Crystal & Space group & System & Theory & Remark & Result & measured \\
\hline
CoB & Cmcm & - & r²SCAN & - & volume 7.6 Å³/atom & CoB (Pnma): volume = 7.86 Å³/atom (diffraction) \\
Ga3 N2 P1 (10-10) surface & P31m & 15.3 Å film & GAM & - & ionization potential 5.46 eV & - \\
Bi2 Eu1 Mg1 & Fmmm & - & MACE-MPA-0 (machine-learned potential) & - & volume 31.2 Å³/atom & - \\
Rh1 Sb2 Sr6 & P-62m & - & r²SCAN+SOC & - & density of states within about 0.2 eV of the Fermi level 0.750 states/eV per atom & - \\
cristobalite silicon dioxide (101) surface & P4$_{1}$2$_{1}$2 & 4.1 Å film & HISS & - & theoretical smallest direct gap 8.406 eV & bulk SiO2 (P42/mnm): optical gap = 8.75 eV (single crystal, 290 K, optical absorption threshold) \\
Au3 In4 Sn2 & I-4m2 & - & HSEsol & - & theoretical band gap 0.00 eV & - \\
Br6 Cs2 Ge1 (110) surface & Fm-3m & 3.8 Å film & HSE03 & doubtful: it includes the strain energy of another functional's geometry & surface energy 0.10 J/m2 & - \\
NbMo3Al4 & I4mm & - & SevenNet-l3i5 (machine-learned potential) & - & bulk modulus 157 GPa & - \\
Heusler MnRh$_{2}$Al (110) surface & - & 8.4 Å film & LDA & - & density of states within about 0.2 eV of the Fermi level 0.888 states/eV per atom; spin polarisation near the Fermi level 44.68 %; largest spin moment on one atom 3.944 μB & - \\
Co6 Ni1 Ti5 (001) surface & Immm & 5.9 Å film & GGA-PBEsol & - & work function 4.50 eV & - \\
As1 In4 N2 P1 & P3m1 & Si at the P position, 1 in 4 & GGA-PBEsol & - & density of states within about 0.4 eV of the Fermi level 0.158 states/eV per atom & - \\
Ba1 Ca1 Cu8 P4 & C2/m & - & GGA-PBEsol & - & density of states within about 0.4 eV of the Fermi level 0.352 states/eV per atom; energy of mixing from BaCu4P2 and CaCu4P2 in the Cmmm structure 34.70 meV/atom & - \\
Ba2 Bi1 O6 Ta1 & R-3 & C at the O position, 1 in 18 & EV93 & doubtful & theoretical widest gap near the Fermi level 0.963 eV & Ba2 Bi1 O6 Ta1 (R-3): band gap = 3.2 eV (film, 40 nm, optical absorption) \\
La3Ni2IrZn3 & P-6 & - & PBEsol+DMFT & - & largest lasting moment of a d shell in the paramagnet 0.048 μB; largest instantaneous moment of a d shell 0.984 μB; mass enhancement of the quasiparticles 1.075 & - \\
Fe-langasite Sr$_{3}$Fe$_{3}$Si$_{2}$NbO$_{14}$ & - & Sb at the Si position, 1 in 6 & r²SCAN & not the ground state & net spin moment of the cell 44 μB; largest spin moment on one atom 3.871 μB & - \\
As1 Hf4 P1 Sb2 (11-20) surface & P-3m1 & 3.8 Å film & HISS & - & density of states within about 0.2 eV of the Fermi level 0.361 states/eV per atom & - \\
Al2 B1 Rh6 (111) surface & Fm-3m & 4.5 Å film & r²SCAN & - & theoretical band gap 0.00 eV & - \\
Al1 Co4 Ni1 Pt4 & Cmmm & - & r²SCAN & - & volume 13.1 Å³/atom & - \\
La3YIn4 & P4/mmm & Cd substituting for In (8-fold site), 1 in 16 & GGA-PBEsol & - & density of states within about 0.4 eV of the Fermi level 0.740 states/eV per atom & - \\
MgZrSe2 & P63/mmc & - & LDA & doubtful: the gap is so narrow that the bands may be inverted & electron effective mass 0.64 m_e & - \\
B1 C2 La1 Y1 (100) surface & I4mm & 11.2 Å film & WC & doubtful: the cells may differ in a second way, such as a distortion that only some of them made, so their differences needn't come from the stated change & work function 2.82 eV & - \\
C2 N1 Ta1 Ti2 (10-10) surface & P-3m1 & 5.3 Å film & GGA-PBEsol & - & work function 4.09 eV & - \\
Ag3 Mg2 Sc2 Zn1 & P-4m2 & - & AM05 & doubtful: it includes the strain energy of another functional's geometry & formation energy -0.28 eV/atom & - \\
Ti2PtNiSi2 & R3m & neutral Si vacancy (4-fold site), 24-atom cell, from the pure elements & LAK & doubtful: it includes the strain energy of another functional's geometry & formation energy 3.55 eV & - \\
Cu3 Si1 Te4 & I-42m & - & r²SCAN & - & lattice constant a 5.879 Å; lattice constant c 11.86 Å & - \\
Ba1 Ca1 O1 Sb2 Sr2 & I4mm & - & GGA-PBEsol & doubtful: two programs disagree under PBEsol & mean electronic relative permittivity 9.130; long-wavelength refractive index (mean over directions) 3.022 & - \\
Cu1 Mg1 Se4 Zn2 & I-42m & - & PET-OMat-S (machine-learned potential) & - & volume 23.7 Å³/atom & - \\
Ir2 Sn1 U2 (100) surface & P4/mbm & 3.8 Å film & rVV10 & doubtful & work function 3.26 eV & - \\
Ir1 Ti1 V3 Zr1 & R3m & - & AM05 & - & density of states within about 0.4 eV of the Fermi level 0.833 states/eV per atom & - \\
F1 Mg2 N1 & I4$_{1}$/amd & As at the N position, 1 in 10 & MACE-MPA-0 (machine-learned potential) & - & substitution energy 2.68 eV & - \\
SrBiAs & Cmcm & neutral Bi vacancy, 30-atom cell, from the pure elements & PET-OMAD-S (machine-learned potential) & - & formation energy 0.67 eV & - \\
S4 Sb2 Sr3 Te2 & R-3m & neutral Te self-interstitial, 33-atom cell, from the pure elements & LDA & doubtful: it includes the strain energy of another functional's geometry & formation energy 1.70 eV & - \\